First-principles data

ScInTe₃ (Fddd) by r2SCAN+rVV10 => formation energy -0.9 eV/atom
CH₃SI (P2₁) by r2SCAN+D4 => density 2.71 g/cm³, energy above competing phases 85 meV/atom
CsCrVF5 (Imma) by r2SCAN+U => formation energy -2.9 eV/atom
LaCo3B2 (Cmcm) by DFT-r2SCAN => largest atomic moment 1.38 μB, magnetisation 0.34 T, size of the spin polarisation at Fermi level 9 %, lead of parallel spins over the best other order 0.0 meV per magnetic atom
Li₂FeVO₄ (C222₁) by DFT-r2SCAN => calculated band gap 0.0 eV
BiTeF (P3m1) by r2SCAN+rVV10 => net magnetic moment 0.0 μB/atom
CaMnF5 (Immm) by r2SCAN+U => density 3.03 g/cm³, energy above competing phases 33 meV/atom
NaMg₂GaS₄ (I4̄) by DFT-r2SCAN => calculated least direct gap 3.17 eV
Na₃Nb₃O₆(BO₃)₂ (Cc), gap: G0W0, wavelength: 589, thickness: 500 by r2SCAN with independent particles and G0W0's gap, where absorption reaches 1 per μm (remark: by direct transitions alone, 0.09 eV above the indirect gap) => photon energy at which absorption reaches 1 per μm 5.23 eV
CsAuI₄ (P2₁/c) by DFT-HSE06 => calculated least direct gap 1.79 eV
LiGaSi (F-43m) by DFT-PBE => density 3.43 g/cm³, energy above competing phases 51 meV/atom, cohesive energy 3.10 eV/atom
NaZnSiO3(OH) (P212121) by r2SCAN+rVV10 => volume 12 Å³/atom
MoTeS (P2₁/m) by a Pourbaix diagram (r2SCAN+D4, with tabulated energies of ions and oxides) => share of its atoms other than O and H that dissolve or leave as gas at pH 0 and 0 V 67 %, volume of the solids with oxygen that it turns into at pH 0 and 0 V, over its own 0.0
ordered Cs₁.₅Li₀.₅AgBi (C2/m) by r2SCAN+rVV10 => formation energy -0.4 eV/atom
GeP₃ (germanium triphosphide) (R3̄m) by DFT-PBE => net magnetic moment 0.0 μB/atom
CaMnP₂O₇ (calcium manganese pyrophosphate) (P1̄) by r2SCAN+U => volume 12 Å³/atom; vs expt.: volume = 11.81 Å³/atom (diffraction)
orthorhombic lanthanum tantalate by PBEsol, fully quasi-harmonic => mean linear thermal expansion at 300 K in the full quasi-harmonic approximation by PBEsol 4.1 10⁻⁶/K; vs expt.: LaTaO4 (layered perovskite): linear thermal expansion coefficient = 5.33 10⁻⁶/K (dilatometry)
Be₆SiC₄ (P4̄2m) by DFT-r2SCAN => density 2.62 g/cm³, cohesive energy 5.38 eV/atom
KScS₂ (R3̄m) by r2SCAN+rVV10 => volume 23 Å³/atom; vs expt.: volume = 22.76 Å³/atom (292 K, diffraction)
FeNi3B2 (Fmm2) by DFT-r2SCAN => largest atomic moment 2.55 μB, magnetisation 0.68 T, size of the spin polarisation at Fermi level 48 %, lead of parallel spins over the best other order 0.0 meV per magnetic atom
Li₃Co₄MnO₈ (P1̄) by DFT-r2SCAN => volume 9 Å³/atom
Na₂O₂ (sodium peroxide) (P6₃/mmc) by DFT-r2SCAN => net magnetic moment 0.0 μB/atom
CsC₈P (C2/m) by DFT-r2SCAN => calculated band gap 0.6 eV
NaSr4B3N6 (Im-3m) by DFT-PBE => density 3.73 g/cm³, energy above competing phases -54 meV/atom, cohesive energy 5.19 eV/atom; vs expt.: density = 3.754 g/cm³ (cubic, calculated from X-ray cell)